Simulation summary

CaWO4 [I41/a]
functional: vdW-DF2
elastic tensor component C$_{33}$: 118 GPa
elastic tensor component C$_{44}$: 32.1 GPa
elastic tensor component C$_{66}$: 40.2 GPa
experimental value: C33 127 GPa (tetragonal, single crystal, 298 K), C44 34 GPa (single crystal, 293 K), C66 47.7 GPa (4.2 K, ultrasound velocities)

A15 V$_{3}$Ir
functional: r2SCAN-L
formation enthalpy: -0.5 eV per atom

YbIn3 [Pm-3m]
functional: MS2
formation enthalpy: -0.4 eV per atom

tetragonal KAg$_{2}$SbS$_{4}$ [I$\bar{4}$2m]
functional: r2SCAN+D4
a-axis length: 6.857 Å
cell length c: 8.441 Å
experimental value: a = 6.886, c = 8.438 Å (diffraction)

rock-salt rubidium hydride
functional: hybrid DFT (HSE06)
atomic volume: 27 A^3/atom
experimental value: volume 27.50 Å³/atom (diffraction)

cubic aluminium antimonide [F$\bar{4}$3m]
functional: BLYP
longitudinal sound speed: 4.56 km/s
v$_{T}$: 2.73 km/s
Θ$_{D}$: 283 K
experimental value: longitudinal speed of sound 4.91 km/s, transverse speed of sound 2.84 km/s, Debye temperature 292 K (zincblende, 300 K)

wurtzite indium mononitride
functional: vdW-DF3-opt2
calculated VBM–CBM gap: 0.0 eV
experimental value: band gap 0.7 eV (photoluminescence)

rock-salt RbCl [Fm-3m]
functional: RPBE
remark: of the electrons alone, at long wavelengths
real part of the refractive index: 1.46
birefringence: 0.000
experimental value: refractive index 1.487 (at 750 nm)

K2NiF4-type distrontium titanate
functional: vdW-DF-cx
remark: without LO-TO splitting
highest phonon wavenumber at q = 0 (without LO–TO splitting): 556 cm-1
experimental value: highest zone-centre phonon 578 cm⁻¹ (powder, Raman)

sellaite (magnesium difluoride)
functional: r2SCAN+D4
highest Γ-point phonon frequency including LO-TO splitting: 629 cm-1

ZnWO4 [P2/c]
functional: PBE+D3
shear modulus (isotropic average): 50.1 GPa
isotropic modulus of elasticity E: 135 GPa
isotropic Poisson's ratio: 0.346
elastic tensor component C$_{11}$: 221 GPa
elastic tensor component C$_{12}$: 101 GPa
elastic tensor component C$_{13}$: 114 GPa

inverse spinel magnesium ferrite [Imma]
functional: rVV10
spin moment at the Fe site: 3.35 Bohr magnetons
experimental value: MgFe2O4 (spinel, Fd-3m): ordered moment 2.48 μB (for Fe, Fe3+ on octahedral B site, 14 mol% Mg on A sites, neutron diffraction)